First-principles data

With r2SCAN, we obtain for AuPt3 [No. 47] a volume of 15.8 Å³ per atom.
With SevenNet-l3i5 (machine-learned potential), we obtain for Ir5Rh4 [Immm] a volume of 14.5 Å³ per atom.
Calculations on Nb5Se4 [No. 87] with PET-MAD-S 1.6 (machine-learned potential) yield a volume of 18.9 Å³ per atom.
Calculations on Al3Au4 [No. 139] with PBEsol yield a volume of 16.2 Å³ per atom.
Calculations on MgHg2Se2S [P1] with HSE06 yield a volume of 27.2 Å³ per atom.
Calculations on RbKC2O2 [Cmcm] with SevenNet-0 (machine-learned potential) yield a volume of 21.6 Å³ per atom.
With r2SCAN, we obtain for In2Pd9Ta [No. 139] a volume of 15.7 Å³ per atom.
Calculations on O3Ru [No. 182] with r2SCAN yield a volume of 10.5 Å³ per atom.
With HSE06, we obtain for oP10-B4Cr a volume of 7.2 Å³ per atom. When B4Cr (Immm) is measured, the volume is 7.45 Å³/atom (diffraction).
With r2SCAN, we obtain for AlHNaP [No. 36] a volume of 17.2 Å³ per atom.
Calculations on BaMnP2Se8 [No. 147] with r2SCAN yield a volume of 25.3 Å³ per atom.
Calculations on K2NiO2 [No. 139] with PET-OMat-S (machine-learned potential) yield a volume of 20.6 Å³ per atom. In the lab, it shows a volume of 20.06 Å³/atom (diffraction).
With PBEsol, we obtain for C2SiTa [No. 1] a volume of 11.6 Å³ per atom.
With PET-OMAD-S (machine-learned potential), we obtain for LaLu3SSeTe2 [No. 6] a volume of 24.9 Å³ per atom.
With r2SCAN, we obtain for AsCuLa [No. 63] a volume of 21.5 Å³ per atom.
With PBEsol, we obtain for LaSb2 [P21/c] a volume of 29.3 Å³ per atom.
Calculations on Mo2Rh2Pt5 [C2/m] with PET-MAD-S 1.6 (machine-learned potential) yield a volume of 14.9 Å³ per atom.
With PBEsol, we obtain for Ge2LaNi [No. 62] a volume of 19.0 Å³ per atom.
With PBEsol, we obtain for CSi8Sn [No. 8] a volume of 18.9 Å³ per atom.
Calculations on La4RuZn3 [No. 69] with PET-OMat-S (machine-learned potential) yield a volume of 25.6 Å³ per atom.
Calculations on MoCoSi [F-43m] with PET-OMat-S (machine-learned potential) yield a volume of 14.2 Å³ per atom.
Calculations on CaYIr [F-43m] with PBEsol yield a volume of 25.3 Å³ per atom.
Calculations on AuPtTi [No. 129] with PBEsol yield a volume of 15.8 Å³ per atom.
With r2SCAN, we obtain for Ni3AuSn2Sb [P1] a volume of 17.3 Å³ per atom.